DFT results

Q: What does DFT-PBEsol give for MnCoCdSi (P4mm) (+1.2% equibiaxial strain in (100))?
A: The mean density of states in a window of roughly ±0.2 eV centred on EF is 0.398 states/eV per atom, the average electron speed at the Fermi level is 4.148 10⁵ m/s, the spin polarization near the Fermi level is -1.34 %, the largest local spin magnetic moment μ_spin is 2.482 μ_B, the elastic strain energy is 3.299 meV per atom and the mean in-plane stress σ∥ (positive = tensile) is 3.358 GPa.

Q: What does DFT-r2SCAN give for layered perovskite Sr2Nb2O7 (Cmc21) (-3% equibiaxial strain in (001))?
A: The a-axis lattice constant is 3.846 Å, the b-axis lattice constant is 26.10 Å, the unit-cell edge length c is 5.927 Å, the theoretical density is 5.283 g/cm³, the nearest-neighbor distance averaged over all atoms is 1.995 Å and the shortest O–neighbor distance in the first coordination shell is 1.803 Å.
Measurements on Sr2Nb2O7 (Cmc21) find a = 3.933, b = 26.726, c = 5.683 Å (on the paper's own axes). Measurements on unstrained Sr2Nb2O7 (Cmc21) find a density of 5.206 g/cm³ (from XRD lattice parameters).

Task: estimate the DFT-HSE06 result for ScCo2Sn (Pm-3m) (remark: doubtful: it includes the strain energy of another functional's geometry).
Answer: energy difference ΔE with respect to the Fm-3m ordered configuration 140.0 meV per atom

Q: What does M05 give for CdI2-type SiS2 (P-3m1)?
A: The computed bandgap energy is 2.91 eV.

Q: What does DFT-HSE06 give for ordered KInI0.5Br2.5 (P1)?
A: The volume per atom is 38.8 Å^3/atom.

Task: estimate the HSE12s result for Mo2Co3Si (P63/mmc).
Answer: volume per atom 11.6 Å^3/atom

Task: estimate the DFT-PBEsol result for Ag2ZnSiO4 (I-4) (remark: doubtful: the gap is so narrow that the bands may be inverted).
Answer: electron effective mass 0.27 m_0

Q: What does DFT-PBEsol give for Co2Pt7 (Fmmm)?
A: The magnetic moment per atom is 0.68 μB/atom.

Task: estimate the DFT-HSE06 result for HfPd4Zn (F-43m).
Answer: computed bandgap energy 0.00 eV

Task: estimate the MS2 result for Mn2P (I4/mcm).
Answer: mean density of states in a window of roughly ±0.2 eV centred on EF 0.932 states/eV per atom

Q: What does AM05 give for RuZrNbN2 (R3m) (-3% uniaxial strain along [0001])?
A: The computed bandgap energy is 0.00 eV.

Task: estimate the DFT-PBEsol result for Pt3Ni4Sn (C2/m).
Answer: mean density of states in a window of roughly ±0.2 eV centred on EF 1.376 states/eV per atom

Task: estimate the rVV10 result for C6H14N4O4Te2 (P-1) (0.5 GPa) (remark: without LO-TO splitting).
Answer: highest-frequency Γ mode without LO–TO splitting 3414 1/cm

Q: What does WC give for BaSCl (C2/m)?
A: The volume per atom is 28.5 Å^3/atom.

Task: estimate the PBEsol+SOC result for Co2PdGeSi2 (P4/mmm).
Answer: largest local spin magnetic moment μ_spin 0.510 μ_B and maximum on-site orbital magnetic moment (absolute value) 0.023 μ_B

Task: estimate the DFT-PBEsol result for Ba4NiBiO8 (Cmmm).
Answer: volume per atom 15.7 Å^3/atom

Task: estimate the DFT-PBEsol result for BiTaO4 (Cmcm).
Answer: volume per atom 17.6 Å^3/atom
When BiTaO4 (Pnna) is measured, the volume is 13.72 Å³/atom (diffraction).

Q: What does SevenNet-0 (machine-learned potential) give for Rh2AuGe (Fm-3m) (remark: without LO-TO splitting)?
A: The highest-frequency Γ mode without LO–TO splitting is 136 1/cm.

Q: What does DFT-PBEsol give for Hf3SiO8 (I-42m)?
A: The harmonic average of the effective mass of holes over crystal directions is 2.107 m_0.

Q: What does optB88-vdW give for O (I4/mmm)?
A: The mean density of states in a window of roughly ±0.2 eV centred on EF is 0.423 states/eV per atom and the average electron speed at the Fermi level is 5.193 10⁵ m/s.

Q: What does SOGGA give for InSbTe2 (C2/m)?
A: The lowest q = 0 optical phonon frequency ν_opt (minus sign if imaginary) is -38.31 1/cm.

Task: estimate the r²SCAN+rVV10 result for Nb4W2CoPt (R-3m).
Answer: magnetic moment per atom 0.13 μB/atom

Q: What does WC give for ordered LaAuAl0.5In0.5Ga2 (Pmm2)?
A: The volume per atom is 21.1 Å^3/atom.

Task: estimate the PET-OMat-S (machine-learned potential) result for α-MnSO4.
Answer: volume per atom 12.6 Å^3/atom
Experimentally, it has a volume of 12.09 Å³/atom (diffraction).

Task: estimate the DFT-r2SCAN result for MgPd3 (Pmmn) (at 3 GPa).
Answer: a-axis lattice constant 4.512 Å, b-axis lattice constant 5.597 Å, unit-cell edge length c 4.749 Å, theoretical density 9.514 g/cm³, nearest-neighbor distance averaged over all atoms 2.743 Å and shortest Pd–neighbor distance in the first coordination shell 2.741 Å

Q: What does PET-OMAD-S (machine-learned potential) give for TaP (I41md) (ε_[110] = +0.8%, uniaxial)?
A: The elastic strain energy is 1.225 meV per atom and the applied uniaxial stress (σ > 0 for tension) is 3.035 GPa.

Q: What does PBEsol+DMFT give for FeNi5Al (P4/mmm) (remark: not the ground state)?
A: The long-time d-shell moment in the paramagnet (maximum over sites) is 2.360 μ_B and the maximum short-time (τ = 0) d-shell moment is 2.642 μ_B.

Task: estimate the DFT-PBEsol result for C15 LuNi2 (fixed PuNi2 cell).
Answer: largest local spin magnetic moment μ_spin 0.000 μ_B, Poisson's ratio (Hill) 0.312, polycrystalline longitudinal sound velocity 4.411 km/s, isotropic aggregate VS 2.305 km/s and ΘD (elastic) 316.9 K
As measured, unstrained LuNi2 (F-43m) has a Debye temperature of 278 K (polycrystal, calorimetric, Cp/T against T² below 4 K).

Task: estimate the r²SCAN+rVV10+SOC result for Mg4Ag2Au4InHg (P2/m).
Answer: computed bandgap energy 0.00 eV

Task: estimate the MS-PBEl result for La9Co2NiBi3 (P-3m1) (ε_[1-100] = +2.4%, uniaxial) (remark: doubtful: the cells may differ in a second way, such as a distortion that only some of them made, so their differences needn't come from the stated change).
Answer: mean density of states in a window of roughly ±0.4 eV centred on EF 0.899 states/eV per atom

Task: estimate the HLE16 result for HfO2 (Pca21) (ε_[001] = -0.75%, uniaxial).
Answer: harmonic average of the effective mass of holes over crystal directions 2.100 m_0

Task: estimate the PET-MAD-S 1.6 (machine-learned potential) result for LaHg2Zn (Fm-3m).
Answer: formation energy from the elements -0.39 eV/atom